crystal & space group & case & theory & remark & volume [Å³ per atom] & experiment \\
\hline
B4 MgSe & - & - & BLYP & - & 28.3 & - \\
PtIr$_2$Cu$_3$ & P$\bar{6}$m2, hexagonal & +2.25% (0001) biaxial strain & r2SCAN+SOC & - & 13.7 & - \\
Y2MoNbSi2 & P-4m2 & - & optB88-vdW & doubtful & 20.0 & - \\
CaZn$_3$O$_4$ & P$\bar{4}$3m, cubic & - & rigid-ion Morse (force field) & - & 13.1 & - \\
BaHgGa$_2$Al & I$\bar{4}$m2, tetragonal & - & DFT (r2SCAN) & - & 23.6 & - \\
Al$_3$PSb$_2$ & I$\bar{4}$m2, tetragonal & -1.5% (001) biaxial strain & DFT (PBEsol) & - & 25.5 & - \\
Ca2AgIn & Fm-3m & - & SevenNet-0 (machine-learned potential) & - & 27.5 & - \\
TaSn2 & I4/mcm & - & AM05 & - & 21.7 & TaSn2 (Fddd): volume = 22.04 Å³/atom (diffraction) \\
ordered GaTe$_{0.5}$S$_{0.5}$ & P6$_3$mc, hexagonal & +1.6% (0001) biaxial strain & DFT-LDA & - & 25.3 & - \\
Mg3HgTe4 & P-43m & at 6 GPa & DFT (r2SCAN) & - & 30.3 & - \\
TaP & I4$_1$md, tetragonal & uniaxial strain ε = -3.6% along [001] & revTPSS & - & 15.3 & - \\
RbTaO$_3$ & Cmmm, orthorhombic & - & DFT (PBEsol) & - & 13.8 & RbTaO3 (C2/m): volume = 16.53 Å³/atom (diffraction) \\
TiWSi$_2$O$_8$ & Imm2, orthorhombic & - & DFT (r2SCAN) & - & 9.3 & - \\
ZrTi$_2$B$_2$ & I4/mmm, tetragonal & - & DFT (r2SCAN) & - & 12.9 & - \\
TiWCoCu & Pmmm, orthorhombic & uniaxial strain ε = +2% along [001] & MACE-MPA-0 (machine-learned potential) & - & 13.5 & - \\
CdY$_2$SiO$_6$ & R$\bar{3}$, rhombohedral & - & hybrid DFT (HSE06) & - & 11.6 & - \\